First-principles data

| Crystal | Symmetry | Case | Theory | Remark | Result | experiment |
|---|---|---|---|---|---|---|
| orthorhombic tridymite (SiO2) | C2221 | -0.75% biaxial strain in the (001) plane | rigid-ion Morse (force field) | - | volume 14.9 Å³ per atom | unstrained SiO2 (C2221): volume 15.08 Å³/atom (diffraction) |
| cesium hexafluorostannate | P3̄m1 | - | WC | - | calculated band gap 5.68 eV | - |
| ordered In₀.₅Al₁.₅O₃ | Cm | - | vdW-DF | doubtful: it includes the strain energy of another functional's geometry | formation energy -2.80 eV per atom | - |
| ordered BaZr₀.₅Ti₀.₅O₃ | P4mm | uniaxial strain ∥ [100]: +2%, transverse dimensions constant | PET-MAD-S 1.6 (machine-learned potential) | - | lowest optical phonon at the zone centre (negative if imaginary) 87.28 cm⁻¹ | - |
| Cs1 La1 S6 Sn2 | P4/mmm | - | DFT (PBE) | doubtful: it includes the strain energy of another functional's geometry | formation energy -0.86 eV per atom | - |
| Ga3 N1 P2 | P3m1 | - | DFT (r2SCAN) | - | lowest optical phonon at the zone centre (negative if imaginary) 76.29 cm⁻¹ | - |
| Ge1 Pd1 Pt3 Si3 | Pm | -2% [100] uniaxial strain | DFT-LDA | - | calculated band gap 0.00 eV | - |
| nickel(II) oxide | P4/nmm | - | rev-vdW-DF2 | - | elastic constant C33 54.14 GPa; elastic constant C44 0.38 GPa; Poisson's ratio (Hill average) 0.349 | NiO (R-3m): Poisson's ratio 0.28 (single crystal, 298 K, Voigt-Reuss-Hill average of measured pseudocubic elastic constants) |
| FeB | Pnma | -1% biaxial strain in the (010) plane | DFT (PBEsol) | - | volume 7.7 Å³ per atom | unstrained FeB (Pnma): volume 8.23 Å³/atom (300 K, diffraction) |
| InGa5Al2As8 | Cm | - | DFT (PBE) | - | formation energy -0.35 eV per atom | - |
| Ca2 Mo1 O6 Ti1 | I4/m | - | PET-OMat-S (machine-learned potential) | without LO-TO splitting | highest zone-center phonon frequency 789 cm⁻¹ | - |
| RuB2 | Pmmn | - | DFT-LDA | - | density of states within about 0.2 eV of the Fermi level 0.213 states/eV per atom | - |
| ordered GaP₀.₄As₀.₆ | R3m | -4.5% biaxial strain in (0001), no Poisson relaxation | DFT (PBE) | - | hole mass (harmonic mean over directions) 0.153 m_e; energy relative to the unstrained cell 54.57 meV/atom; mean in-plane stress, positive in tension -9.531 GPa | - |
| iron palladium | R3̄m | - | DFT (PBE) | - | volume 14.0 Å³ per atom | - |
| CoNiGeSi | Pm | - | DFT (PBE) | - | formation energy -0.38 eV per atom | - |
| LiRuCd2 | Fm-3m | - | PET-OMat-S (machine-learned potential) | - | lowest optical phonon at the zone centre (negative if imaginary) 128.2 cm⁻¹ | - |